First-principles data

Formula	System	Method	Result	experiment
B19 Mg0.5Cd0.5	(1 1 0) slab, 4.1 Å slab	PET-OMat-S (machine-learned potential)	surface energy γ 0.6 J m-2	-
fcc Co	-	DFT (PBEsol)	DOS near EF (about ±0.4 eV) 1.141 states/eV per atom; near-EF spin polarization -61.41 %; G_Hill 110.0 GPa; Hill Young's modulus EH 285.0 GPa; stiffness matrix element C11 317.5 GPa; stiffness matrix element C12 189.3 GPa	Young's modulus = 199.7 GPa (β (fcc), 298 K), C11 = 225 GPa (298 K), C12 = 160 GPa (298 K); Co (ε, hexagonal, P63/mmc): shear modulus = 76 GPa